Simulation summary

[r2SCANh] CdNiMn2O6 (R3): maximum local moment m_max = 2.59 Bohr magnetons, saturation magnetisation μ_0M_s = 0.00 T, magnetic energy difference ΔE = E_other − EFM (lowest-energy other order) = -39 meV per magnetic atom
[r2SCAN] Hf4V3C3Cl8 (P-3m1): maximum local moment m_max = 2.38 Bohr magnetons, saturation magnetisation μ_0M_s = 0.00 T, absolute DOS spin polarization at EF = 0.00 %, magnetic energy difference ΔE = E_other − EFM (lowest-energy other order) = -131.8 meV per magnetic atom
[r2SCAN] MnCu5AgBe3 (P4mm) (remark: the magnetic order is undecided): maximum local moment m_max = 2.57 Bohr magnetons, saturation magnetisation μ_0M_s = 0.00 T, absolute DOS spin polarization at EF = 0.00 %, magnetic energy difference ΔE = E_other − EFM (lowest-energy other order) = -3.7 meV per magnetic atom
[r2SCAN+U] ScCm7Mo6O30 (P1) (remark: the magnetic order is undecided): maximum local moment m_max = 6.47 Bohr magnetons, saturation magnetisation μ_0M_s = 0.15 T, magnetic energy difference ΔE = E_other − EFM (lowest-energy other order) = -2 meV per magnetic atom
[r2SCAN] Gd8Sc8W7TeO48 (P1) (remark: the magnetic order is undecided): maximum local moment m_max = 6.88 Bohr magnetons, magnetic energy difference ΔE = E_other − EFM (lowest-energy other order) = -1 meV per magnetic atom
[r2SCAN] CoS2 (Pa-3): maximum local moment m_max = 1.05 Bohr magnetons, saturation magnetisation μ_0M_s = 0.28 T, absolute DOS spin polarization at EF = 100 %, magnetic energy difference ΔE = E_other − EFM (lowest-energy other order) = 68 meV per magnetic atom [lab value: ordered moment = 0.9 μB (pyrite, for Co, 2 K), saturation moment per atom = 0.27 μB (pyrite)]
[r2SCAN+rVV10] Ta2NiSe6 (P-3m1) (remark: the magnetic order is undecided): maximum local moment m_max = 0.35 Bohr magnetons, saturation magnetisation μ_0M_s = 0.08 T, absolute DOS spin polarization at EF = 41 %, magnetic energy difference ΔE = E_other − EFM (lowest-energy other order) = 1 meV per magnetic atom
[r2SCAN] Bi2Cu3PdO7 (P2/m): maximum local moment m_max = 0.57 Bohr magnetons, saturation magnetisation μ_0M_s = 0.00 T, magnetic energy difference ΔE = E_other − EFM (lowest-energy other order) = -58 meV per magnetic atom